First-principles data

With r2SCAN+rVV10, we obtain for Y₆C₃N₂ (C2/m) a theoretical band gap E_g of 0.0 eV.

Calculations on Ti₃NbMn₆Al₂ intermetallic (P3m1) with DFT-r2SCAN yield a theoretical band gap E_g of 0.0 eV.

With DFT-HSE06, we obtain for V₉Co₃Ni₄B₁₈N₁₈Cl₃₂ (P3m1) a theoretical band gap E_g of 2.3 eV.

With DFT-HSE06, we obtain for Y₄MnFe₃O₁₂ (yttrium manganese iron oxide) (P2₁/c) a theoretical band gap E_g of 2.3 eV.

Calculations on HfNi₆Si (hafnium nickel silicide) (P4/mmm) with DFT-r2SCAN yield a theoretical band gap E_g of 0.0 eV.

Calculations on AcMnN2 (Cmce) with DFT-r2SCAN yield a theoretical band gap E_g of 0.0 eV.

With DFT-r2SCAN, we obtain for GeSe (P2₁3) a theoretical band gap E_g of 1.4 eV. Experiment gives GeSe (orthorhombic, Pnma) a band gap of 1.16 eV.

With DFT-HSE06, we obtain for Ca₆BiO₈ (calcium bismuth oxide) (Fm-3m) a theoretical band gap E_g of 0.0 eV.

Calculations on Ba₆Lu₄O₁₆ (P-1) with DFT-r2SCAN yield a theoretical band gap E_g of 0.1 eV.

Calculations on YMoN₃ (yttrium molybdenum nitride) (Cc) with r2SCANh yield a theoretical band gap E_g of 2.9 eV.

With DFT-r2SCAN, we obtain for CuLa₂SiN₄ (I-4) a theoretical band gap E_g of 0.3 eV.

With DFT-HSE06, we obtain for K₂V₃O₈ (potassium vanadium oxide) (P4bm) a theoretical band gap E_g of 3.1 eV. As measured, it has an optical gap of 0.5 eV (in the basal plane, ab-plane reflectance with Kramers-Kronig analysis).